With GGA-PBEsol, we obtain for a neutral Bi vacancy in Sc2BiTe [R-3m] (28-atom cell) an electronic density of states near the Fermi level (within about 0.4 eV) of 0.623 states/eV per atom.

With r2SCAN meta-GGA, we obtain for tetragonal KNaNbOF$_5$ [P4/nmm] an average volume per atom of 16 Å3/atom. Experiment gives KNaNbOF5 (Pna21) a volume of 15.75 Å³/atom (153 K, diffraction).

With r2SCAN meta-GGA, we obtain for a neutral Se vacancy (3-fold site) in a sheet of Bi2SSe2 (35-atom cell) (remark: doubtful) an E$_{vac}$ − E$_{VBM}$ of 5.9 eV.

Calculations on Ge substituting for C in Ta4ZnC2P [P-6m2] (1 in 8) with TM yield an electronic density of states near the Fermi level (within about 0.4 eV) of 0.334 states/eV per atom.

Calculations on monoclinic yttrium disulfide [P2$_1$/c] with r2SCAN meta-GGA yield a heat of formation of -2.0 eV/atom.

With EV93, we obtain for the point defect C$_{N}$ in KDP-type H$_6$AsNO$_4$ (substitution level 1/4) a total spin magnetic moment of the cell of 0.995 μB.

With r2SCAN meta-GGA, we obtain for the point defect Ge$_{P}$ (site 3 of 3) in orthorhombic In$_7$P$_6$As [Imm2] (substitution level 1/12) a unit-cell edge length a of 4.215 Å, a length of lattice vector b of 29.55 Å, a lattice constant c of 5.923 Å, a ⟨d$_{NN}$⟩ (dopant site, 4-fold coordination) of 2.601 Å and a change in cell volume per atom of 0.861 %.

Calculations on the point defect V$_{Cs}^{0}$ in orthorhombic CsKCdSn [Amm2] (32 atoms per supercell) with r²SCAN+D3(BJ)-ATM (remark: doubtful: the moment doesn't fit the electron count, so bands are partly filled on this k-mesh) yield a total spin magnetic moment of the cell of 0.751 μB and a largest local spin magnetic moment μ$_{spin}$ of 0.193 μB.

Calculations on the (101) surface of UCuSb2 [P4/nmm] (3.9 Å film) with r2SCAN meta-GGA (remark: doubtful: the cell isn't fully relaxed) yield a work function of 4.4 eV.

With r2SCAN meta-GGA, we obtain for the point defect Cr$_{Mg}$ in akimotoite (magnesium metasilicate) [R$\bar{3}$] (substitution level 1/8) a total spin magnetic moment of the cell of 4 μB and a largest local spin magnetic moment μ$_{spin}$ of 3.337 μB.

With MACE-MPA-0 (machine-learned potential), we obtain for BaIrRhP2 [I-4m2] (remark: without LO-TO splitting) a maximum zone-center phonon frequency (no LO-TO splitting) of 328 cm⁻¹.

With HSEsol, we obtain for a (010) surface slab of Mn$_2$Rh$_3$Ge (approximately 13 Å thick, indexed in the unit cell of the ordered structure) a calculated band gap of 0.0 eV.

Calculations on the (1 1 0) facet of tetragonal Ga$_2$GeTe [I$\bar{4}$2d] (4.2 Å slab) with HISS yield a calculated minimum vertical band gap of 1.990 eV.

With HSE12s, we obtain for the point defect Ti$_{Ta}$ in 211 MAX phase Ta$_2$AlC (substitution level 1/16) an electronic density of states near the Fermi level (within about 0.4 eV) of 0.255 states/eV per atom.

With r2SCAN meta-GGA, we obtain for the point defect Ga$_{Zn}$ in monoclinic Zr$_3$Pd$_3$Zn$_2$Al [Cm] (substitution level 1/12) an electronic density of states near the Fermi level (within about 0.4 eV) of 0.608 states/eV per atom.

Calculations on orthorhombic TiV$_5$W$_6$ [Immm] with PET-OMAD-S (machine-learned potential) yield an average volume per atom of 14 Å3/atom.